[Boltzmann equation in r²SCAN] orthorhombic ZnSiN2 (space group #33), temperature: 300, grain: 20: directionally averaged lattice thermal conductivity κ_L at 300 K from the r2SCAN phonon BTE = 57.27 W/mK, r2SCAN BTE phonon thermal conductivity κ_ph in the direction of poorest heat conduction at 300 K = 52.38 W/mK, lattice thermal conductivity anisotropy ratio κ_max/κ_min at 300 K (BTE, r2SCAN) = 1.20, mean ratio of phonon line width to phonon frequency at 300 K (DFT-BTE, r2SCAN) = 0.75 %, fractional contribution of intermode tunnelling to κ_ph at T = 300 K from the phonon Boltzmann equation in r2SCAN = 0.40 %, average lattice thermal conductivity at 300 K for a grain size of 20 nm (r2SCAN) = 4.8 W/mK
[PBEsol] Fe3Be2Si3 (space group #123), (112) surface plane, ISPIN = 1: surface energy σ = 2.53 J m-2
[r²SCAN+U with independent particles and r²SCAN+U's gap] Ti2O3 (space group #60): polarization-dependent absorption edge shift = 0.04 eV, high-frequency dielectric constant ε_∞ in the independent-particle approximation = 6.39, absorption coefficient at 589 nm = 11.56 per μm, maximum theoretical power conversion efficiency (PCE) of a solar absorber layer 30 nm thick = 12.1 %; vs lab value: Ti2O3 (R-3c): electronic permittivity 31.2 (in the basal plane, IR reflectance oscillator fit)
[r²SCAN+rVV10] SiAs (space group #160): G-modulus = 27 GPa, E = 66 GPa
[r²SCAN] ScAl3 (space group I4/mmm): G-modulus = 72 GPa, E = 170 GPa; vs lab value: ScAl3 (L1_2, Pm-3m): Young's modulus 166 GPa (298 K); ScAl3 (Pm-3m): shear modulus 68 GPa
[HSE06 with spin-orbit coupling where it matters, at 300 K] GaAlGeSiAs2 (space group #186): HSE06 electron DOS mass = 2.17 m_0
[r²SCAN] Lu3HfPt4Sn4 (space group P-43m): total magnetic moment per atom = 0.00 μB/atom
[Meep, on r²SCAN with the gap of HSE06] HfIr2B2 (space group Cc): dense-line contrast of the mask = 95.8 %, mask's best-focus shift between two pitches = 5.6 nm
[r²SCAN] HgCdIn2 (space group #123), (112) surface plane (remark: perhaps lowered by a distortion): surface energy σ = 0.34 J m-2
[Boltzmann equation in r²SCAN] h-MgO (space group #194), temperature: 300: directionally averaged lattice thermal conductivity κ_L at 300 K from the r2SCAN phonon BTE = 81.66 W/mK, minimum over directions of the r2SCAN lattice thermal conductivity (LTC) at 300 K = 58.5 W/mK, lattice thermal conductivity anisotropy ratio κ_max/κ_min at 300 K (BTE, r2SCAN) = 2.19, mean ratio of phonon line width to phonon frequency at 300 K (DFT-BTE, r2SCAN) = 0.70 %, fractional contribution of intermode tunnelling to κ_ph at T = 300 K from the phonon Boltzmann equation in r2SCAN = 0.36 %; vs lab value: MgO (cubic, Fm-3m): thermal conductivity 37.7 W/(m K) (311 K)
[Boltzmann transport at a constant relaxation time (r²SCAN's bands fitted to HSE06's, with spin-orbit coupling)] SrO2 (space group #64), temperature: 600, bands: hse06, doping: 21: thermopower at 600 K for hole doping of 10²¹ cm⁻³ within the constant scattering time approximation = 278 uV/K, conductivity effective mass m*_c at 600 K for a hole concentration of 10²¹ cm⁻³ = 3.09 m_0, hole complexity factor at 600 K and p = 10²¹ cm⁻³ = 5.1, maximum p-type power factor at 600 K (τ = 10 fs) = 70.5 μW/(cm K²), doping-optimized p-type power factor along the most favorable axis at 600 K for a 10 fs scattering time = 95.8 μW/(cm K²), p-type PF_best/PF_worst at 600 K and the optimal doping for the best axis = 2.6
[r²SCAN] Cr4CN3 (space group #187): bulk modulus = 321 GPa